FeSi-type manganese silicide by GGA-PBE → bulk modulus 210 GPa [lab value: bulk modulus = 164 GPa]
NiMn(BO3)2 [R-3] by r2SCAN+U → bulk modulus 184 GPa